Calculated properties

AgCrTiS4 [Imma]; BLYP; max. atomic spin moment m$_s$: 2.785 μ_B
spinel ZnNi$_2$O$_4$; PBEsol; unit cell dimension a: 8.152 Å; density ρ: 6.051 g/cm³; ⟨d$_{NN}$⟩: 1.937 Å; average distance from Zn to its 4 nearest neighbors: 1.955 Å
Al$_2$NP (11$\bar{2}$0) surface [R$\bar{3}$m], 9.4 Å thick layer; PBEsol; surface energy per unit area: 0.43 J/m²
InGa$_2$N$_3$ [P3m1], neutral gallium vacancy (site 4 of 4), supercell size: 36 atoms; PBE; avg. 1NN radial relaxation around the defect (+ outward, − inward): 0.328 Å; max. displacement of host atoms: 0.359 Å
WSiC$_2$ (11$\bar{2}$0) surface [P3m1], 9.3 Å thick layer; r2SCAN; near-Fermi-level density of states (DOS, window half-width ≈ 0.2 eV): 0.327 states/eV per atom
NiSi [Pmmn], (010) surface, 16.3 Å film; WC (remark: doubtful: it includes the strain energy of another functional's geometry); surface energy per unit area: 1.86 J/m²
cubic TiC; PBE; mean atomic volume: 10.2 Å³/atom; vs observed: volume = 10.13 Å³/atom (diffraction)
TiVO$_3$ [R$\bar{3}$], neutral vanadium vacancy, supercell size: 40 atoms; PBE (remark: not the ground state); avg. 1NN radial relaxation around the defect (+ outward, − inward): 0.140 Å; max. displacement of host atoms: 0.158 Å
rock salt RbF (001) surface, 11.2 Å thick layer; WC; valence band maximum below the vacuum level: 5.72 eV
KAlF$_4$ (100) surface [I$\bar{4}$m2], 7.3 Å thick layer; PW91; EA: 2.57 eV
HfSTe [P3m1], neutral Te-on-S antisite (site 3 of 4), 36-atom cell; PBE+D3(BJ); near-Fermi-level density of states (DOS, window half-width ≈ 0.4 eV): 0.260 states/eV per atom
Ga$_4$As$_3$N [P$\bar{4}$3m]; AM05 (remark: doubtful); near-Fermi-level density of states (DOS, window half-width ≈ 0.4 eV): 0.099 states/eV per atom
TiAl2 [Cmmm], (100) surface, 5.9 Å film; r2SCAN; calculated VBM–CBM gap: 0.00 eV
SiC [P63/mmc]; PBEsol; enthalpy of formation: 0.46 eV/atom; vs observed: SiC (phase not stated): formation enthalpy = -65.3 kJ/mol, or -0.338 eV/atom (298 K)
PdNiGeSi [Pmn2$_1$]; MACE-MPA-0 (machine-learned potential); Hill-averaged shear modulus G$_H$: 55.33 GPa; Young's modulus E in the Hill approximation: 146.4 GPa; isotropic Poisson ratio (VRH): 0.323; longitudinal sound speed in the polycrystalline material: 5.230 km s⁻¹; shear sound speed (polycrystalline): 2.675 km s⁻¹; Debye temperature from elastic constants: 367.8 K
Cu$_3$Pt (111) surface [Pm$\bar{3}$m], 10.6 Å thick layer; WC; near-Fermi-level density of states (DOS, window half-width ≈ 0.2 eV): 0.398 states/eV per atom